{"compound": "B2 FeSi", "system": "at 3 GPa", "method": "PET-OMAD-S (machine-learned potential)", "polycrystalline shear modulus in the Voigt-Reuss-Hill approximation [GPa]": 131.9, "Young's modulus E in the Hill approximation [GPa]": 337.3, "c11 [GPa]": 403.7, "c12 [GPa]": 180.0, "c44 [GPa]": 147.2, "VRH Poisson's ratio": 0.279, "measured": "FeSi (P213) at ambient pressure: shear modulus = 116.5 GPa (ultrasonic interferometry with synchrotron X-rays), Young's modulus = 312 GPa (polycrystal, 273 K, flexural resonance)"}
{"compound": "CdIn₂Se₂Te₂", "space_group": "C2, #5", "method": "PET-MAD-S 1.6 (machine-learned potential)", "polycrystalline shear modulus in the Voigt-Reuss-Hill approximation [GPa]": 14.14, "Young's modulus E in the Hill approximation [GPa]": 36.12, "max. Γ phonon freq. (computed cell) [cm-1]": 196.4, "VRH Poisson's ratio": 0.277, "longitudinal acoustic velocity (polycrystalline average) [km/s]": 2.898, "polycrystalline transverse sound velocity [km/s]": 1.609}
{"compound": "Tl5Br3I2", "space_group": "C2/m", "method": "PET-OMAD-S (machine-learned potential)", "polycrystalline shear modulus in the Voigt-Reuss-Hill approximation [GPa]": 5.30, "Young's modulus E in the Hill approximation [GPa]": 14.35, "VRH Poisson's ratio": 0.353, "longitudinal acoustic velocity (polycrystalline average) [km/s]": 1.866, "polycrystalline transverse sound velocity [km/s]": 0.889, "elastic Debye temperature θ_D [K]": 88.96}
{"compound": "LiRu₂B₂", "space_group": "P4/mbm, #127", "method": "MACE-MPA-0 (machine-learned potential)", "polycrystalline shear modulus in the Voigt-Reuss-Hill approximation [GPa]": 151.6, "Young's modulus E in the Hill approximation [GPa]": 387.1, "c11 [GPa]": 449.0, "c12 [GPa]": 189.0, "c13 [GPa]": 194.4, "c33 [GPa]": 560.0}
{"compound": "Sr₃GaO", "space_group": "Pm-3m, #221", "method": "MACE-MPA-0 (machine-learned potential)", "polycrystalline shear modulus in the Voigt-Reuss-Hill approximation [GPa]": 26.38, "Young's modulus E in the Hill approximation [GPa]": 63.86, "c11 [GPa]": 62.32, "c12 [GPa]": 23.94, "c44 [GPa]": 32.65, "VRH Poisson's ratio": 0.210}
{"compound": "NaAg2GaCl6", "space_group": "R3", "method": "PET-OMat-S (machine-learned potential)", "polycrystalline shear modulus in the Voigt-Reuss-Hill approximation [GPa]": 7.74, "Young's modulus E in the Hill approximation [GPa]": 21.28, "c11 [GPa]": 44.94, "c12 [GPa]": 28.73, "c13 [GPa]": 18.13, "c33 [GPa]": 38.46}
{"compound": "Mo₂Ru₃Ni", "space_group": "P3m1, #156", "method": "PET-OMat-S (machine-learned potential)", "polycrystalline shear modulus in the Voigt-Reuss-Hill approximation [GPa]": 99.52, "Young's modulus E in the Hill approximation [GPa]": 263.5, "c11 [GPa]": 369.5, "c12 [GPa]": 204.4, "c13 [GPa]": 166.6, "c33 [GPa]": 431.5}
{"compound": "ZrPd₂Cd", "space_group": "Fm-3m, #225", "method": "PET-OMAD-S (machine-learned potential)", "polycrystalline shear modulus in the Voigt-Reuss-Hill approximation [GPa]": 37.37, "Young's modulus E in the Hill approximation [GPa]": 103.2, "c11 [GPa]": 163.1, "c12 [GPa]": 135.8, "c44 [GPa]": 71.27, "VRH Poisson's ratio": 0.381}
{"compound": "CdRh₂Zn", "space_group": "Fm-3m, #225", "method": "PET-OMAD-S (machine-learned potential)", "polycrystalline shear modulus in the Voigt-Reuss-Hill approximation [GPa]": 54.69, "Young's modulus E in the Hill approximation [GPa]": 148.2, "c11 [GPa]": 207.2, "c12 [GPa]": 152.5, "c44 [GPa]": 86.70, "VRH Poisson's ratio": 0.355}
{"compound": "AgInGeO₄", "space_group": "I-4, #82", "method": "r²SCAN", "polycrystalline shear modulus in the Voigt-Reuss-Hill approximation [GPa]": 12.82, "Young's modulus E in the Hill approximation [GPa]": 36.00, "c11 [GPa]": 97.16, "c12 [GPa]": 65.47, "c13 [GPa]": 58.27}
{"compound": "Cu₂CdPbS₂Se₂", "space_group": "C2, #5", "method": "PET-OMAD-S (machine-learned potential)", "polycrystalline shear modulus in the Voigt-Reuss-Hill approximation [GPa]": 18.17, "Young's modulus E in the Hill approximation [GPa]": 49.50, "VRH Poisson's ratio": 0.362, "longitudinal acoustic velocity (polycrystalline average) [km/s]": 3.735, "polycrystalline transverse sound velocity [km/s]": 1.737, "elastic Debye temperature θ_D [K]": 204.7}
{"compound": "Hf3S3Se2Te", "space_group": "Cm", "method": "rVV10", "polycrystalline shear modulus in the Voigt-Reuss-Hill approximation [GPa]": 21.06, "Young's modulus E in the Hill approximation [GPa]": 52.21, "VRH Poisson's ratio": 0.240}